r²SCAN gives VCrCo₂Si₂ (Pmn2₁, No. 31) a largest atom-resolved magnetic moment of 2.69 μ_B, a μ0M of 0.00 T and a magnitude of the spin polarization at the Fermi level of 0.00 %. r²SCAN predicts that Cu₃IrO₅ (P6₃/mmc, No. 194) (remark: the magnetic order is undecided) has a largest atom-resolved magnetic moment of 0.20 μ_B, a μ0M of 0.13 T, a magnitude of the spin polarization at the Fermi level of 41 % and a FM stabilisation energy against the most favourable competing order of 1 meV per magnetic atom. r²SCAN predicts that Ge2IrO6 (P-421m) has a largest atom-resolved magnetic moment of 0.30 μ_B, a μ0M of 0.00 T, a magnitude of the spin polarization at the Fermi level of 0.00 % and a FM stabilisation energy against the most favourable competing order of -13 meV per magnetic atom. r2SCAN+U gives Cu₃NiO₅ (P1̄, No. 2) a largest atom-resolved magnetic moment of 1.62 μ_B, a μ0M of 0.12 T and a FM stabilisation energy against the most favourable competing order of 16 meV per magnetic atom. r2SCAN+U predicts that Mg₅Mn₃O₈ (R3̄m, No. 166) has a largest atom-resolved magnetic moment of 4.23 μ_B, a μ0M of 0.00 T and a FM stabilisation energy against the most favourable competing order of -32 meV per magnetic atom. r2SCAN+rVV10 gives FeSnAs (P4/nmm) (remark: the magnetic order is undecided) a largest atom-resolved magnetic moment of 2.83 μ_B, a μ0M of 0.51 T, a magnitude of the spin polarization at the Fermi level of 26 % and a FM stabilisation energy against the most favourable competing order of 0.0 meV per magnetic atom. r2SCAN+rVV10 gives Ti₇Te₈ (P3m1, No. 156) (remark: the magnetic order is undecided) a largest atom-resolved magnetic moment of 0.97 μ_B and a magnitude of the spin polarization at the Fermi level of 0.00 %. r2SCAN+U gives CuMoO4-III (P-1) a largest atom-resolved magnetic moment of 0.72 μ_B, a μ0M of 0.00 T and a FM stabilisation energy against the most favourable competing order of -12 meV per magnetic atom. r²SCAN gives Al2IrO6 (C2) a largest atom-resolved magnetic moment of 1.00 μ_B, a μ0M of 0.00 T and a FM stabilisation energy against the most favourable competing order of -104.9 meV per magnetic atom. r²SCAN gives V2NiH6 (I4/mmm) a largest atom-resolved magnetic moment of 1.31 μ_B, a μ0M of 0.00 T, a magnitude of the spin polarization at the Fermi level of 0.00 % and a FM stabilisation energy against the most favourable competing order of -225 meV per magnetic atom. r2SCAN+U predicts that BaLaFeMoO6 (P-42c) has a largest atom-resolved magnetic moment of 3.96 μ_B, a μ0M of 0.00 T and a FM stabilisation energy against the most favourable competing order of -137.6 meV per magnetic atom. r²SCAN predicts that LiY (Cmcm, No. 63) (remark: the magnetic order is undecided) has a largest atom-resolved magnetic moment of 0.43 μ_B, a μ0M of 0.15 T, a magnitude of the spin polarization at the Fermi level of 4 % and a FM stabilisation energy against the most favourable competing order of 1 meV per magnetic atom. HSE06+D3 predicts that CoThCl₆ (Pnna, No. 52) has a largest atom-resolved magnetic moment of 2.61 μ_B, a μ0M of 0.00 T and a FM stabilisation energy against the most favourable competing order of -2 meV per magnetic atom. r2SCAN+rVV10 predicts that TiV₂S₇ (P2₁/m, No. 11) (remark: the magnetic order is undecided) has a largest atom-resolved magnetic moment of 1.17 μ_B, a μ0M of 0.13 T, a magnitude of the spin polarization at the Fermi level of 96 % and a FM stabilisation energy against the most favourable competing order of 1 meV per magnetic atom. r²SCAN gives Cu₂Mn₃Se₄ (P4̄3m, No. 215) a largest atom-resolved magnetic moment of 4.21 μ_B, a μ0M of 0.00 T and a FM stabilisation energy against the most favourable competing order of -125 meV per magnetic atom. r2SCAN+U predicts that spinel Li₂NiMn₃O₈ has a largest atom-resolved magnetic moment of 2.63 μ_B, a μ0M of 0.60 T and a FM stabilisation energy against the most favourable competing order of -22 meV per magnetic atom. In the lab, it shows an ordered moment of 2.8 μB (for Mn, at 5 K, by neutron diffraction, on a powder) and a saturation moment per atom of 0.4571 μB (cation-ordered cubic spinel, powder, 2 K, VSM magnetization isotherm). r2SCAN+rVV10 predicts that TiPt₃Sb₅ (P2₁, No. 4) (remark: the magnetic order is undecided) has a largest atom-resolved magnetic moment of 0.99 μ_B, a μ0M of 0.03 T, a magnitude of the spin polarization at the Fermi level of 75 % and a FM stabilisation energy against the most favourable competing order of 0.0 meV per magnetic atom. r²SCAN gives OsNbO₄ (P4̄2₁m, No. 113) a largest atom-resolved magnetic moment of 0.23 μ_B, a μ0M of 0.00 T, a magnitude of the spin polarization at the Fermi level of 0.00 % and a FM stabilisation energy against the most favourable competing order of -16 meV per magnetic atom. r2SCAN+rVV10 predicts that CrRuTe₃ (P2/c, No. 13) (remark: the magnetic order is undecided) has a largest atom-resolved magnetic moment of 3.13 μ_B, a μ0M of 0.31 T, a magnitude of the spin polarization at the Fermi level of 45 % and a FM stabilisation energy against the most favourable competing order of 0.0 meV per magnetic atom. r2SCAN+U gives LaTi₇O₁₂ (P1, No. 1) a largest atom-resolved magnetic moment of 0.80 μ_B, a μ0M of 0.37 T and a FM stabilisation energy against the most favourable competing order of 7.1 meV per magnetic atom. r²SCAN predicts that NbMnAuSnSi (Pmc2₁, No. 26) has a largest atom-resolved magnetic moment of 3.04 μ_B, a μ0M of 0.00 T, a magnitude of the spin polarization at the Fermi level of 0.00 % and a FM stabilisation energy against the most favourable competing order of -26 meV per magnetic atom. r²SCAN predicts that ScFePt₂ (I4/mmm, No. 139) has a largest atom-resolved magnetic moment of 3.14 μ_B, a μ0M of 0.58 T, a magnitude of the spin polarization at the Fermi level of 42 % and a FM stabilisation energy against the most favourable competing order of 80 meV per magnetic atom. r²SCAN gives MgTiO2 (R-3m) a largest atom-resolved magnetic moment of 0.82 μ_B, a μ0M of 0.00 T, a magnitude of the spin polarization at the Fermi level of 0.00 % and a FM stabilisation energy against the most favourable competing order of -31 meV per magnetic atom. r²SCAN predicts that CaNb3O6 (Immm) has a largest atom-resolved magnetic moment of 0.18 μ_B, a μ0M of 0.00 T and a FM stabilisation energy against the most favourable competing order of -9 meV per magnetic atom. r²SCAN gives ZnRu₂O₅ (Cc, No. 9) a largest atom-resolved magnetic moment of 0.59 μ_B, a μ0M of 0.00 T and a FM stabilisation energy against the most favourable competing order of -11 meV per magnetic atom. r2SCAN+U gives NiTiSiO₅ (Pnnm, No. 58) a largest atom-resolved magnetic moment of 1.70 μ_B, a μ0M of 0.00 T and a FM stabilisation energy against the most favourable competing order of -4 meV per magnetic atom. r2SCAN+U+rVV10 gives Fe₂(SO₄)₂(OH)₂·7H₂O (P1, No. 1) a largest atom-resolved magnetic moment of 4.06 μ_B, a μ0M of 0.00 T and a FM stabilisation energy against the most favourable competing order of -60 meV per magnetic atom. r2SCAN+U+rVV10 gives FeO(OH)·H2O (P1) a largest atom-resolved magnetic moment of 3.82 μ_B, a μ0M of 0.00 T and a FM stabilisation energy against the most favourable competing order of -179 meV per magnetic atom. r2SCAN+U predicts that NiTiMoO₆ (Cm, No. 8) has a largest atom-resolved magnetic moment of 1.68 μ_B, a μ0M of 0.00 T and a FM stabilisation energy against the most favourable competing order of -6 meV per magnetic atom. r²SCAN predicts that TlRuO₃ (R3̄, No. 148) has a largest atom-resolved magnetic moment of 1.35 μ_B, a μ0M of 0.00 T and a FM stabilisation energy against the most favourable competing order of -253.2 meV per magnetic atom. r²SCAN predicts that Nb₅Co₃ (P4/mmm, No. 123) has a largest atom-resolved magnetic moment of 1.70 μ_B, a μ0M of 0.48 T, a magnitude of the spin polarization at the Fermi level of 30 % and a FM stabilisation energy against the most favourable competing order of 25 meV per magnetic atom. r²SCAN gives AgScIr2O6 (R3) (remark: the magnetic order is undecided) a largest atom-resolved magnetic moment of 0.42 μ_B, a μ0M of 0.20 T, a magnitude of the spin polarization at the Fermi level of 93 % and a FM stabilisation energy against the most favourable competing order of 0.0 meV per magnetic atom.